First-principles data

Calculations on the (010) surface of La3Rh2In3 (space group C2/m) (7.2 Å film) with PBEsol yield a density of states within about 0.2 eV of the Fermi level of 0.783 states/eV per atom. Calculations on the tetragonal Ni7Ge2Si(100) surface (space group I4/mmm, tetragonal) (t_film = 7.2 Å) with r2SCAN yield a density of states within about 0.2 eV of the Fermi level of 0.716 states/eV per atom. With HSE06, we obtain for a (101)-oriented film of Mg2Y3Sc (film thickness ca. 14 Å, Miller indices {301} in the underlying tetragonal lattice, Ca substitution at the outermost Mg positions) a density of states within about 0.2 eV of the Fermi level of 1.131 states/eV per atom. Calculations on the tetragonal Ni6SnTeSe(100) surface (space group I4mm, tetragonal) (t_film = 7.4 Å) with LDA yield a density of states within about 0.2 eV of the Fermi level of 0.853 states/eV per atom. Calculations on rhombohedral CaGe2As2 (space group R-3m, rhombohedral) with r2SCAN yield a density of states within about 0.2 eV of the Fermi level of 0.044 states/eV per atom. Calculations on the hexagonal CaPtAs(11-20) surface (space group P-6m2, hexagonal) (t_film = 4.2 Å) with MVS yield a density of states within about 0.2 eV of the Fermi level of 0.616 states/eV per atom. Calculations on a (10-10) film of LaRhGa (about 12 Å thick (on the ordered crystal's own axes)) with rev-vdW-DF2 yield a density of states within about 0.2 eV of the Fermi level of 0.758 states/eV per atom. Calculations on the orthorhombic V3W2Mo3(010) surface (space group Immm, orthorhombic) (t_film = 8.7 Å) with PBEsol yield a density of states within about 0.2 eV of the Fermi level of 0.762 states/eV per atom. With r2SCAN-L, we obtain for the trigonal Ta10Ge7(10-10) surface (space group P-31m, trigonal) (t_film = 13.4 Å) a density of states within about 0.2 eV of the Fermi level of 0.578 states/eV per atom. With PBEsol, we obtain for the monoclinic FeCo6Ga3(010) surface (space group P21/m, monoclinic) (t_film = 8.0 Å) a density of states within about 0.2 eV of the Fermi level of 0.953 states/eV per atom, a spin polarisation near the Fermi level of -49.12 % and a largest spin moment on one atom of 2.876 μB. Calculations on orthorhombic TiNb5 (space group Cmmm, orthorhombic) with HSEsol yield a density of states within about 0.2 eV of the Fermi level of 1.172 states/eV per atom. Calculations on a (0001)-oriented film of Ir2In3 (~11 Å thick, outermost In replaced by Ga) with HSE06 yield a density of states within about 0.2 eV of the Fermi level of 0.385 states/eV per atom. Calculations on cubic NpSe (space group Fm-3m, cubic) with r2SCAN yield a density of states within about 0.2 eV of the Fermi level of 1.882 states/eV per atom, a mean Fermi velocity of 1.673 10⁵ m/s, a spin polarisation near the Fermi level of 70.75 % and a largest spin moment on one atom of 3.902 μB. As measured, it has an ordered moment of 1.3 μB (for Np). With PBEsol, we obtain for the orthorhombic CaGa2Sn(100) surface (space group Pnma, orthorhombic) (t_film = 10.7 Å) (remark: doubtful) a density of states within about 0.2 eV of the Fermi level of 0.343 states/eV per atom. With HSE12s, we obtain for the monoclinic Pt5Cu(100) surface (space group C2/m, monoclinic) (t_film = 11.6 Å) a density of states within about 0.2 eV of the Fermi level of 0.733 states/eV per atom. With HSE06, we obtain for tetragonal U2SbN2 (space group I4/mmm, tetragonal) a density of states within about 0.2 eV of the Fermi level of 0.424 states/eV per atom, a spin polarisation near the Fermi level of 83.39 % and a largest spin moment on one atom of 1.303 μB. With PBEsol, we obtain for the (10-10) surface of FeCo4Pt (space group P6/mmm) (6.9 Å film) a density of states within about 0.2 eV of the Fermi level of 0.973 states/eV per atom, a spin polarisation near the Fermi level of -70.30 % and a largest spin moment on one atom of 2.710 μB. Calculations on the orthorhombic Fe2C(010) surface (space group Pbcm, orthorhombic) (t_film = 7.3 Å) with HSE06 yield a density of states within about 0.2 eV of the Fermi level of 0.209 states/eV per atom, a spin polarisation near the Fermi level of -27.30 % and a largest spin moment on one atom of 3.195 μB. With PBEsol, we obtain for the (100) surface of CaNi2In2 (space group I4/mmm) (8.6 Å film) a density of states within about 0.2 eV of the Fermi level of 0.671 states/eV per atom. With LDA, we obtain for rhombohedral PtPd2Te6 (space group R-3, rhombohedral) a density of states within about 0.2 eV of the Fermi level of 0.488 states/eV per atom. With r2SCAN+rVV10, we obtain for the (100) surface of Pd6ZnSi (space group I4/mmm) (8.1 Å film) a density of states within about 0.2 eV of the Fermi level of 0.536 states/eV per atom. Calculations on tetragonal Nb8In (space group I4/mmm, tetragonal) with r2SCAN yield a density of states within about 0.2 eV of the Fermi level of 0.989 states/eV per atom. With HSE06, we obtain for the tetragonal MgZr2Ir3(101) surface (space group P4/mmm, tetragonal) (t_film = 12.4 Å) a density of states within about 0.2 eV of the Fermi level of 0.360 states/eV per atom. With HSE06, we obtain for the (110) surface of Au3Ge2 (space group P-1) (8.9 Å film) (remark: doubtful) a density of states within about 0.2 eV of the Fermi level of 0.274 states/eV per atom.